Formula; Space group; System; Theory; Remark; Result; experiment
cubic germanium telluride; Fm-3m, no. 225; -; r²SCAN+D4; -; E_f -0.01 eV per atom; GeTe (R3m): formation enthalpy -7.8 kcal/mol (298 K)
RaPtF6; R-3, no. 148; temperature: 300; Boltzmann equation in PET-MAD, on a structure that the potential relaxed and DFT didn't; -; "mean lattice thermal conductivity κL at 300 K (BTE, machine learning potential) 2.14 W/(m·K); lattice thermal conductivity along the most conductive direction at 300 K from the Boltzmann transport equation with a machine-learned potential 3.34 W/(m·K); lattice contribution to the thermal conductivity at 300 K, minimized over direction (Boltzmann equation, ML interatomic potential) 1.54 W/(m·K); ratio of largest to smallest principal lattice thermal conductivity at 300 K from the phonon Boltzmann equation with a machine-learnt potential 2.17; Tr(κL)/3 of the isotope-pure crystal at 300 K from the phonon Boltzmann equation with an ML interatomic potential 2.14 W/(m·K); mode-averaged relative phonon linewidth ⟨Γ/ω⟩ (MLFF + BTE, 300 K) 3.3 %"; -
CaLaBe2Si2; P-3m1; -; PBEsol; -; cell volume per atom 19.1 Å^3/atom; -
Rh2PdH2; I4/mmm, no. 139; -; r2SCAN; -; theoretical band gap 0.00 eV; -
KIr2As2; I4/mmm, no. 139; -; r2SCAN; -; E_f -0.54 eV per atom; -
NaTlO; I4/m; -; r²SCAN+rVV10; -; cell volume per atom 20.3 Å^3/atom; -
La2URu3; P63/mmc; -; PBEsol; -; "ρ 11.29 g/cm³; density of states at the Fermi energy 0.44 per eV per atom"; -
K2AgAsCl6; Fm-3m, no. 225; -; r²SCAN+rVV10; -; cell volume per atom 26.5 Å^3/atom; -
DyCrO3; Pnma; -; r²SCAN+U; 4f moments left out; total magnetic moment per atom 0.00 μB/atom; -
B2 YMg; -; -; r2SCAN; -; cell volume per atom 27.8 Å^3/atom; volume 27.37 Å³/atom (diffraction)
Ni4P11; Cm; -; r2SCAN; -; square root of the Fermi-surface average of v_F² 2.78 10⁵ m/s; -
Hg3TaOF5; Cm, no. 8; -; r²SCAN+rVV10; -; total magnetic moment per atom 0.00 μB/atom; -
Pd5SnP; P4/mmm; -; r2SCAN; -; "ρ 10.37 g/cm³; cohesive energy 4.43 eV per atom; density of states at the Fermi energy 0.444 per eV per atom"; -
manganese titanate (MnTiO3); Pnma, no. 62; -; r2SCAN; -; theoretical band gap 1.31 eV; -
ilmenite cadmium titanate; -; -; HSE06; -; theoretical minimum direct energy gap 4.77 eV; CdTiO3 (R-3): band gap 4.0 eV (film, 151.04 nm, UV-Vis transmission)
NbBe5; P6/mmm; -; PBE; -; "ρ 4.00 g/cm³; E_compound − E_competing phases 15 meV/atom; cohesive energy 4.47 eV per atom; density of states at the Fermi energy 0.35 per eV per atom"; -